Calculated properties

As measured, unstrained V4AlC3 (P63/mmc) has a = 2.93, c = 22.74 Å and a density of 5.16 g/cm³ (theoretical density from lattice parameters). Calculations on V<sub>4</sub>AlC<sub>3</sub> MAX phase (+1.5% isotropic strain within the (0001) plane) with GGA-PBE yield a lattice constant a of 2.970 angstrom, a c of 22.61 angstrom, a ρ of 5.132 g/cm^3, an average nearest-neighbor distance ⟨d<sub>NN</sub>⟩ of 2.139 angstrom, a shortest C–X distance (X in the first shell) of 2.012 angstrom and a first-shell C bond distance (max.) of 2.111 angstrom. With PBE+D3(BJ), we obtain for MoSeTe (space group P-6m2) a lattice constant a of 3.383 angstrom, a c of 13.21 angstrom, a ρ of 7.674 g/cm^3 and an average nearest-neighbor distance ⟨d<sub>NN</sub>⟩ of 2.625 angstrom. As measured, SiSe2 (Ibam) has a = 5.76, b = 6.03, c = 9.76 Å (diffraction, on the paper's own axes). As measured, unstrained SiSe2 (Ibam) has a density of 3.65 g/cm³. Calculations on orthorhombic SiSe<sub>2</sub> (-0.5% isotropic strain within the (100) plane) with r2SCAN+D3(BJ) yield a lattice constant a of 5.962 angstrom, a b-axis length of 9.623 angstrom, a c of 5.810 angstrom, a ρ of 3.707 g/cm^3, an average nearest-neighbor distance ⟨d<sub>NN</sub>⟩ of 2.279 angstrom and a shortest Si–X distance (X in the first shell) of 2.279 angstrom. Calculations on the tantalum vanadium selenide TaVSe<sub>5</sub> (space group #6) (at p = 3 GPa) with GGA-PBEsol yield a lattice constant a of 6.787 angstrom, a b-axis length of 3.582 angstrom, a c of 7.390 angstrom, a ρ of 6.226 g/cm^3, an average nearest-neighbor distance ⟨d<sub>NN</sub>⟩ of 2.388 angstrom and a shortest Se–X distance (X in the first shell) of 2.300 angstrom. Calculations on SrAgOF (space group #129) with GGA-PBE yield a lattice constant a of 3.833 angstrom, a c of 8.728 angstrom, a ρ of 5.970 g/cm^3, an average nearest-neighbor distance ⟨d<sub>NN</sub>⟩ of 2.496 angstrom, a shortest F–X distance (X in the first shell) of 2.451 angstrom and a first-shell F bond distance (max.) of 2.710 angstrom. With r²SCAN, we obtain for the silver thallium selenide AgTlSe<sub>2</sub> (space group #119) a lattice constant a of 3.636 angstrom, a c of 15.28 angstrom, a ρ of 7.729 g/cm^3 and an average nearest-neighbor distance ⟨d<sub>NN</sub>⟩ of 2.746 angstrom. Calculations on the indium gallium aluminum oxide In<sub>2</sub>GaAlO<sub>6</sub> (space group #146) (under uniaxial strain of +2% in the [0001] direction) with GGA-PBE yield a lattice constant a of 5.246 angstrom, a c of 14.07 angstrom, a ρ of 6.273 g/cm^3, an average nearest-neighbor distance ⟨d<sub>NN</sub>⟩ of 1.978 angstrom, a shortest O–X distance (X in the first shell) of 1.907 angstrom and a first-shell O bond distance (max.) of 2.289 angstrom. Calculations on NaLiAsPN4 (space group I-4) with GGA-PBEsol yield a lattice constant a of 4.947 angstrom, a c of 7.143 angstrom, a ρ of 3.645 g/cm^3, an average nearest-neighbor distance ⟨d<sub>NN</sub>⟩ of 1.821 angstrom, a shortest N–X distance (X in the first shell) of 1.649 angstrom and a first-shell N bond distance (max.) of 1.810 angstrom. With GGA-PBEsol, we obtain for SnGe (space group F-43m) a lattice constant a of 6.113 angstrom, a ρ of 5.564 g/cm^3 and an average nearest-neighbor distance ⟨d<sub>NN</sub>⟩ of 2.647 angstrom. With GGA-PBEsol, we obtain for the Y-Hf-Fe compound YHfFe<sub>4</sub> (space group #216) a lattice constant a of 7.027 angstrom, a ρ of 9.393 g/cm^3 and an average nearest-neighbor distance ⟨d<sub>NN</sub>⟩ of 2.620 angstrom. With DFT-LDA, we obtain for the niobium chromium nitride Nb<sub>2</sub>CrN<sub>3</sub> (space group #187) (at p = 4 GPa) a lattice constant a of 2.845 angstrom, a c of 8.164 angstrom, a ρ of 8.119 g/cm^3 and an average nearest-neighbor distance ⟨d<sub>NN</sub>⟩ of 2.114 angstrom. With GGA-PBEsol, we obtain for the hafnium zirconium titanium oxide HfZrTi<sub>2</sub>O<sub>8</sub> (space group #21) (under uniaxial strain of -0.8% in the [001] direction) a lattice constant a of 5.513 angstrom, a b-axis length of 10.11 angstrom, a c of 5.448 angstrom, a ρ of 5.396 g/cm^3, an average nearest-neighbor distance ⟨d<sub>NN</sub>⟩ of 1.978 angstrom and a shortest Zr–X distance (X in the first shell) of 2.025 angstrom. Measurements on unstrained CdS (F-43m) find a = 5.835 Å (X-ray diffraction). Measurements on unstrained CdS (cubic, F-43m) find a density of 4.82 g/cm³. Calculations on zinc-blende CdS (space group #216) (-1.5% isotropic strain within the (111) plane) with GGA-PBE yield a lattice constant a of 5.902 angstrom, a ρ of 4.670 g/cm^3, an average nearest-neighbor distance ⟨d<sub>NN</sub>⟩ of 2.554 angstrom, a shortest S–X distance (X in the first shell) of 2.554 angstrom, a first-shell S bond distance (max.) of 2.562 angstrom and a strain perpendicular to the (111) plane of 1.252 %. Calculations on Y3TaO7 (space group Cmcm) with GGA-PBE yield a lattice constant a of 7.454 angstrom, a b-axis length of 10.55 angstrom, a c of 7.511 angstrom, a ρ of 6.295 g/cm^3, an average nearest-neighbor distance ⟨d<sub>NN</sub>⟩ of 2.104 angstrom and a shortest Y–X distance (X in the first shell) of 2.202 angstrom. Calculations on the sodium lithium mercury telluride NaLiHgTe<sub>2</sub> (space group #115) with GGA-PBEsol yield a lattice constant a of 4.737 angstrom, a c of 6.715 angstrom, a ρ of 5.352 g/cm^3 and an average nearest-neighbor distance ⟨d<sub>NN</sub>⟩ of 2.897 angstrom. In experiments on TaN (P63/mmc), a = 3.048, c = 4.918 Å (diffraction). In experiments on TaN (phase not stated), the density is 13.7 g/cm³. Calculations on the tantalum nitride TaN (space group #194) with r²SCAN yield a lattice constant a of 2.952 angstrom, a c of 5.645 angstrom, a ρ of 15.20 g/cm^3, an average nearest-neighbor distance ⟨d<sub>NN</sub>⟩ of 2.213 angstrom, a shortest N–X distance (X in the first shell) of 2.213 angstrom and a first-shell N bond distance (max.) of 2.213 angstrom. Measurements on LiH2N (I-4) find a = 5.01, c = 10.22 Å (tetragonal) and a density of 1.18 g/cm³ (given as specific gravity). Calculations on LiH<sub>2</sub>N (space group #82) with PBE+D3(BJ) yield a lattice constant a of 4.853 angstrom, a c of 10.10 angstrom, a ρ of 1.282 g/cm^3, an average nearest-neighbor distance ⟨d<sub>NN</sub>⟩ of 1.284 angstrom and a smallest separation between any lithium atom and another atom of 2.022 angstrom. Experimentally, MoSe2 (R3m) has a = 3.292, c = 19.392 Å (3R). Experimentally, MoSe2 (2H, P63/mmc) has a density of 6.9 g/cm³. Calculations on 3R-MoSe<sub>2</sub> with PBE+D3(BJ) yield a lattice constant a of 3.284 angstrom, a c of 18.98 angstrom, a ρ of 7.135 g/cm^3, an average nearest-neighbor distance ⟨d<sub>NN</sub>⟩ of 2.528 angstrom, a shortest Mo–X distance (X in the first shell) of 2.527 angstrom and a first-shell Mo bond distance (max.) of 2.529 angstrom. Calculations on the zirconium platinum selenide ZrPtSe<sub>4</sub> (space group #10) with PBE+D3(BJ) yield a lattice constant a of 5.889 angstrom, a b-axis length of 3.758 angstrom, a c of 6.024 angstrom, a ρ of 7.512 g/cm^3, an average nearest-neighbor distance ⟨d<sub>NN</sub>⟩ of 2.584 angstrom and a lattice angle β of the conventional cell of 93.20 deg. Calculations on Cs<sub>2</sub>Ni<sub>3</sub>P<sub>2</sub>I<sub>2</sub> (space group #42) (at p = 2 GPa) with GGA-PBEsol yield a lattice constant a of 6.092 angstrom, a b-axis length of 13.83 angstrom, a c of 10.90 angstrom, a ρ of 5.478 g/cm^3, an average nearest-neighbor distance ⟨d<sub>NN</sub>⟩ of 2.562 angstrom and a shortest Cs–X distance (X in the first shell) of 3.516 angstrom. With GGA-PBEsol, we obtain for the silver indium aluminum selenide Ag<sub>2</sub>InAlSe<sub>4</sub> (space group #5) a lattice constant a of 8.467 angstrom, a b-axis length of 11.45 angstrom, a c of 5.987 angstrom, a ρ of 5.448 g/cm^3 and an average nearest-neighbor distance ⟨d<sub>NN</sub>⟩ of 2.483 angstrom. In the lab, CaMg2Bi2 (P-3m1) shows a = 4.73, c = 7.68 Å (diffraction) and a density of 5.8 g/cm³ (Al2CaSi2 type, direct density measurement). With GGA-PBEsol, we obtain for CaMg2Bi2 (space group P-3m1) a lattice constant a of 4.733 angstrom, a c of 7.603 angstrom, a ρ of 5.705 g/cm^3 and an average nearest-neighbor distance ⟨d<sub>NN</sub>⟩ of 2.987 angstrom. With GGA-PBEsol, we obtain for the lanthanum manganese tin oxide La<sub>2</sub>MnSnO<sub>6</sub> (space group #12) (under uniaxial strain of -2% in the [100] direction) a lattice constant a of 9.777 angstrom, a b-axis length of 5.700 angstrom, a c of 5.728 angstrom, a ρ of 6.902 g/cm^3, an average nearest-neighbor distance ⟨d<sub>NN</sub>⟩ of 2.124 angstrom and a shortest Sn–X distance (X in the first shell) of 2.060 angstrom. With GGA-PBEsol, we obtain for GeSi3 (space group P-6m2) (-0.75% biaxial strain in the (11-20) plane) a lattice constant a of 3.853 angstrom, a c of 12.69 angstrom, a ρ of 3.175 g/cm^3, an average nearest-neighbor distance ⟨d<sub>NN</sub>⟩ of 2.357 angstrom, a shortest Si–X distance (X in the first shell) of 2.346 angstrom and a first-shell Si bond distance (max.) of 2.404 angstrom.